Crystal; Symmetry; System; Method; Result; experiment
AgAlO₂; Pna2₁; -1% biaxial strain in the (001) plane; r²SCAN; "lattice constant a 5.338 Å; lattice constant b 6.899 Å; lattice constant c 5.476 Å; density 5.496 g/cm³; mean distance to the nearest neighbour 1.900 Å; shortest distance from O to its first shell of neighbours 1.753 Å"; AgAlO2 (Pna21): a = 5.431, b = 6.98, c = 5.375 Å (diffraction, on the paper's own axes)
CoFe₄Sn₂; R3̄m; at 3 GPa; r²SCAN; "lattice constant a 4.232 Å; lattice constant c 18.75 Å; density 8.904 g/cm³; mean distance to the nearest neighbour 2.482 Å; shortest distance from Sn to its first shell of neighbours 2.615 Å; longest distance from Sn to its first shell of neighbours 3.211 Å"; -